{"compound": "CsMnAs", "space_group": "P4/nmm, #129", "system": "Al at the Mn position (Al_Mn), 1 in 8", "method": "LDA", "remark": "doubtful: the cell's symmetry or starting geometry may have kept it from a lower structure", "N(E) within ~0.4 eV of EF [states/eV per atom]": 0.443, "spin polarisation in the vicinity of the Fermi level [%]": -3.08, "net spin magnetic moment per cell [Bohr magnetons]": 4.198}
{"compound": "Ti₂MoGe₂Si₄", "system": "(001)-oriented slab, about 13 Å thick (on the ordered crystal's own axes), with Pt for the outermost Si", "method": "HSEsol", "N(E) within ~0.2 eV of EF [states/eV per atom]": 0.476}
{"compound": "LaPdSi", "space_group": "P6₃/mmc, #194", "system": "(112̄0)-oriented surface, 6.3 Å film", "method": "MS-PBEl", "remark": "doubtful: it includes the strain energy of another functional's geometry", "E_surf [J/m^2]": 1.27}
{"compound": "Rb₂YScS₄", "system": "(112̄0)-oriented slab, about 8 Å thick, with Na for the outermost Rb", "method": "LDA", "electron affinity (EA) [eV]": 2.38}
{"compound": "WCo5Pt6", "space_group": "Cmmm", "method": "PET-OMat-S (machine-learned potential)", "compression modulus [GPa]": 193}
{"compound": "Mg₂AgAlSe₄", "space_group": "I4̄2m, #121", "system": "(100)-oriented surface, 8.9 Å film", "method": "PBEsol", "electron affinity (EA) [eV]": 4.66}
{"compound": "Ca₃FeN₃", "space_group": "P6₃/m, #176", "method": "r²SCAN", "N(E) within ~0.4 eV of EF [states/eV per atom]": 0.230, "max. atomic spin moment ms [Bohr magnetons]": 1.990}
{"compound": "Y₅Ir₄In", "space_group": "P4/mmm, #123", "system": "neutral Ir vacancy (V_Ir) (8-fold site), 40-atom cell", "method": "r²SCAN+SOC", "N(E) within ~0.4 eV of EF [states/eV per atom]": 0.469}
{"compound": "Pt₈Al", "space_group": "I4/mmm, #139", "system": "(100)-oriented surface, 16.5 Å film", "method": "LDA", "remark": "doubtful: it includes the strain energy of another functional's geometry", "E_surf [J/m^2]": 2.87}
{"compound": "Al4S4TeSe", "space_group": "Cm", "method": "rev-vdW-DF2", "compression modulus [GPa]": 32}
{"compound": "Cu₃AuAg₆", "space_group": "C2, #5", "method": "MACE-MPA-0 (machine-learned potential)", "compression modulus [GPa]": 96}
{"compound": "BaPtBiO₆", "space_group": "P312, #149", "system": "neutral O self-interstitial (Oᵢ), 27-atom cell, from the pure elements", "method": "SevenNet-l3i5 (machine-learned potential)", "formation enthalpy [eV]": 0.83}
{"compound": "ScHf₂Zr₃N₆", "space_group": "C2/m, #12", "system": "(010)-oriented surface, 14.4 Å film", "method": "HSE06", "N(E) within ~0.2 eV of EF [states/eV per atom]": 0.313}
{"compound": "WRh₅", "space_group": "P6̄2m, #189", "system": "(101̄0)-oriented surface, 4.1 Å film", "method": "r²SCAN", "E_surf [J/m^2]": 2.76}
{"compound": "tetrataenite (NiFe)", "method": "HSE06", "N(E) within ~0.4 eV of EF [states/eV per atom]": 0.520, "spin polarisation in the vicinity of the Fermi level [%]": -63.23, "max. atomic spin moment ms [Bohr magnetons]": 3.257, "observed": "NiFe (alloy, Fm-3m): ordered moment 2.6 μB (for Fe, neutron diffuse scattering)"}
{"compound": "Mg₃S₂Se", "space_group": "Immm, #71", "system": "As at the S position (As_S), 1 in 18", "method": "r²SCAN", "a-axis lattice constant [Å]": 3.754, "b [Å]": 5.319, "lattice parameter c [Å]": 11.24, "average bond length at the dopant site (6 nearest neighbors) [Å]": 2.697, "relative change in volume per atom [%]": 0.786}
{"compound": "arsenopyrite-type FeAsTe", "system": "(010)-oriented surface, 6.0 Å film", "method": "HSE06", "calculated Eg^dir [eV]": 1.417}
{"compound": "EuFe4Sb12", "space_group": "Im-3", "system": "neutral Fe-on-Sb antisite, 34-atom cell", "method": "PBEsol", "remark": "not the ground state; doubtful", "max. displacement of host atoms [Å]": 0.307}
{"compound": "Sr2MgZn", "space_group": "Fm-3m", "method": "HSE06", "calculated Eg [eV]": 0.00}
{"compound": "Y₃PTe₂", "space_group": "P3̄m1, #164", "system": "(101̄0)-oriented surface, 14.3 Å film", "method": "AM05", "remark": "doubtful: it includes the strain energy of another functional's geometry", "E_surf [J/m^2]": 1.17}
{"compound": "MnPdP", "space_group": "P4/nmm", "system": "(100) surface, 7.3 Å film", "method": "HSE06", "magnetic moment per atom [μ_B/atom]": 1.22}
{"compound": "Cu₄MnSi₂S₇", "space_group": "P1, #1", "system": "neutral S vacancy (V_S) (site 4 of 4), 28-atom cell, from the pure elements", "method": "r²SCAN+rVV10", "formation enthalpy [eV]": 2.92}
{"compound": "La₂YSb₃O₈I₂", "space_group": "I4mm, #107", "method": "PBEsol", "effective mass of electrons [m_e]": 0.80}
{"compound": "Hf₂Zr₂C₃", "space_group": "P1̄, #2", "system": "neutral Zr vacancy (V_Zr), 28-atom cell", "method": "LDA", "N(E) within ~0.4 eV of EF [states/eV per atom]": 0.399}